DFT results

SrMg2Nb2O8 in R3m was studied in DFT-r2SCAN, where its mean atomic volume equals 14 Å3/atom.

CsLaCdSe<sub>3</sub> in Cmcm was studied in DFT-r2SCAN, where its mean atomic volume equals 35 Å3/atom.

In experiments on C2H6Cd (P21/c) at ambient pressure, the volume is 11.16 Å³/atom (150 K, diffraction). Within HSE06+D3(BJ), C<sub>2</sub>H<sub>6</sub>Cd in P2<sub>1</sub>/c (P = 4 GPa) is found to have a mean atomic volume of 8 Å3/atom.

Within DFT-r2SCAN, C14 Nb<sub>2</sub>Co<sub>3</sub>Si is found to have a mean atomic volume of 13 Å3/atom.

In the lab, BiScO3 (C2) shows a volume of 13.73 Å³/atom (diffraction). Within DFT-PBEsol, BiScO<sub>3</sub> in Pcca is found to have a mean atomic volume of 15 Å3/atom.

WMo<sub>2</sub>Se<sub>4</sub>Te<sub>2</sub> in P-6m2 was studied in rev-vdW-DF2, where its mean atomic volume equals 23 Å3/atom.

Nb<sub>3</sub>Si<sub>2</sub> in P4/mbm ((100) in-plane biaxial strain of -1.6%) was studied in DFT-PBEsol, where its mean atomic volume equals 15 Å3/atom.

Sb<sub>6</sub>S<sub>2</sub>Te<sub>7</sub> in C2/m was studied in MACE-MPA-0+D3(BJ) (machine-learned potential), where its mean atomic volume equals 30 Å3/atom.

Measurements on GeAsSe (Pnna) find a volume of 24.94 Å³/atom (diffraction). GeAsSe in Pnna was studied in PET-MAD-S 1.6+D3(BJ) (machine-learned potential), where its mean atomic volume equals 26 Å3/atom.

Within r2SCAN+rVV10, W2MoAl7Co in Cm is found to have a mean atomic volume of 14 Å3/atom.

Cd<sub>6</sub>S<sub>5</sub>Se in R3m (P = 1 GPa) was studied in PET-MAD-S 1.6 (machine-learned potential), where its mean atomic volume equals 25 Å3/atom.

Within DFT-PBEsol, Cr<sub>5</sub>Ga<sub>2</sub>C<sub>3</sub> in R-3m (P = 12 GPa) is found to have a mean atomic volume of 10 Å3/atom.

Within non-SCC DFTB (tight binding), Si5C3 in P-4m2 (at 6 GPa) is found to have a mean atomic volume of 13 Å3/atom.

Within DFT-PBEsol, Pt5CuAl4 in P4/mmm is found to have a mean atomic volume of 14 Å3/atom.

Cr<sub>4</sub>Al<sub>3</sub> in I4/mmm was studied in DFT-PBEsol, where its mean atomic volume equals 13 Å3/atom.

Li4CdN2 in C2/m (+2.4% biaxial strain in the (0001) plane) was studied in DFT-PBEsol, where its mean atomic volume equals 11 Å3/atom.

Co<sub>4</sub>NiCu<sub>3</sub> in R-3m (P = 5 GPa) was studied in EAM (force field), where its mean atomic volume equals 11 Å3/atom.

Mg<sub>5</sub>Ir<sub>6</sub>Al in Immm was studied in DFT-r2SCAN, where its mean atomic volume equals 14 Å3/atom.

FeNi9Cu2 in P4/mmm (-1.2% uniaxial strain along [001]) was studied in EAM (force field), where its mean atomic volume equals 11 Å3/atom.

In the lab, unstrained AgAlO2 (P63/mmc) shows a volume of 11.09 Å³/atom (diffraction). Within DFT-PBEsol, delafossite AgAlO<sub>2</sub> in R-3m (under uniaxial strain of -1.6% in the [1-100] direction) is found to have a mean atomic volume of 11 Å3/atom.

ScBN2 in Aem2 was studied in r2SCAN+rVV10, where its mean atomic volume equals 10 Å3/atom.

Within MACE-MPA-0 (machine-learned potential), Nb<sub>3</sub>Ru<sub>4</sub>In in R-3m ((0001) in-plane biaxial strain of -0.75%) is found to have a mean atomic volume of 16 Å3/atom.

CaNiF<sub>6</sub> in R-3 was studied in MACE-MPA-0 (machine-learned potential), where its mean atomic volume equals 15 Å3/atom.

Experimentally, K2PtBr6 (Fm-3m) has a volume of 30.80 Å³/atom (diffraction). K<sub>2</sub>PtBr<sub>6</sub> in P4/mnc was studied in CHGNet 0.3.0+D3(BJ) (machine-learned potential), where its mean atomic volume equals 29 Å3/atom.

Within DFT-PBEsol, Ce2Pt4ZnSn3 in P-4m2 (-1.5% biaxial strain in the (110) plane) is found to have a mean atomic volume of 21 Å3/atom.

Hf<sub>2</sub>AlC MAX phase was studied in PET-MAD-S 1.6 (machine-learned potential), where its mean atomic volume equals 16 Å3/atom.

Within DFT-PBEsol, TiIrSi in Pnma (under uniaxial strain of +1% in the [001] direction) is found to have a mean atomic volume of 14 Å3/atom.

TiSi<sub>3</sub>NbC<sub>5</sub> in P3m1 (under uniaxial strain of -1% in the [0001] direction) was studied in DFT-r2SCAN, where its mean atomic volume equals 12 Å3/atom.

When C2N4O4S3 (C2/c) is measured, the volume is 15.61 Å³/atom (293 K, diffraction). C2N4O4S3 in C2/c was studied in rVV10, where its mean atomic volume equals 15 Å3/atom.

CrMn3Ni2 in Amm2 (+2.4% biaxial strain in the (001) plane) was studied in r2SCAN+rVV10, where its mean atomic volume equals 11 Å3/atom.

As measured, InBi (P4/nmm) has a volume of 29.88 Å³/atom (diffraction). InBi in Fm-3m was studied in DFT (LDA), where its mean atomic volume equals 29 Å3/atom.

MnOBr in Pmmn was studied in rVV10, where its mean atomic volume equals 18 Å3/atom.